Task: estimate the LAK result for MgAgAs-type ErPdSb (remark: 4f levels left out).
Answer: calculated E_gap 0.35 eV
In the lab, ErPdSb (F-43m) shows a band gap of 0.28 eV (polycrystal, Arrhenius slope of high-temperature resistivity).

Q: What does HSEsol give for orthorhombic NdFeO₃ (remark: 4f levels left out)?
A: The calculated E_gap is 3.52 eV.
In experiments on NdFeO3 (Pnma), the optical gap is 2.06 eV (orthorhombic).

Task: estimate the r2SCANh result for rhombohedral SnP₂S₆ (R3).
Answer: calculated E_gap 2.20 eV
As measured, SnP2S6 (R3) has a band gap of 2.3 eV (layered rhombohedral R3, single crystal, UV-Vis-NIR transmission).

Task: estimate the DFT-HSE06 result for orthorhombic Ag₂CrO₄ (on the r2SCAN structure).
Answer: calculated E_gap 2.51 eV
When it is measured, the band gap is 1.76 eV (orthorhombic, powder, UV-vis diffuse reflectance).

Task: estimate the HSE06 with spin-orbit coupling result for orthorhombic LaGaO3 (Pnma) (on the r2SCAN structure).
Answer: calculated E_gap 5.42 eV
Experiment gives it a band gap of 4.4 eV (orthorhombic perovskite).

Q: What does HSEsol give for monoclinic In₄(P₂S₆)₃ (P2₁/c)?
A: The calculated E_gap is 2.56 eV.

Task: estimate the r2SCAN0 result for monoclinic BaIn₂O₄ (P2₁/c).
Answer: calculated E_gap 3.92 eV
When it is measured, the band gap is 2.8 eV (monoclinic, powder, diffuse reflectance).

Task: estimate the revPBE+D3 result for RbTbSe2 (R-3m) (remark: 4f levels left out).
Answer: calculated E_gap 1.90 eV

Q: What does QSGW give for calciotantite (CaTa₄O₁₁) (on the r2SCAN structure)?
A: The calculated E_gap is 6.66 eV.
Experimentally, it has a band gap of 4.4 eV (powder).

Q: What does rev-vdW-DF2 give for monoclinic RhSi (P2₁/c)?
A: The calculated E_gap is 0.00 eV.

Task: estimate the DFT-PBE result for BaZnOS (Cmcm).
Answer: calculated E_gap 2.29 eV
In experiments on BaZnOS (Cmcm), the band gap is 3.9 eV (powder, diffuse reflectance).

Task: estimate the DFT-HSE06 result for parascandolaite (KMgF₃).
Answer: calculated E_gap 9.46 eV

Task: estimate the DFT-PBEsol result for 1T-SnSe2 (P-3m1).
Answer: calculated E_gap 0.47 eV
Experimentally, SnSe2 (P-3m1) has a band gap of 1.0 eV (n-type).

Q: What does r2SCANh give for ilmenite NaBiO3 (R-3) (on the r2SCAN structure)?
A: The calculated E_gap is 2.46 eV.
When NaBiO3 (R-3) is measured, the band gap is 2.6 eV.

Q: What does B3LYP give for chalcopyrite ZnGeAs₂ (on the r2SCAN structure)?
A: The calculated E_gap is 1.16 eV.
In experiments on it, the band gap is 1.15 eV (chalcopyrite, 300 K).

Task: estimate the an optimally tuned hybrid with spin-orbit coupling result for monoclinic Y₂Mo₄O₁₅ (P2₁/c) (on the r2SCAN structure).
Answer: calculated E_gap 5.74 eV
When Y2Mo4O15 (P21/c) is measured, the band gap is 3.5 eV (monoclinic, powder, UV-vis diffuse reflectance).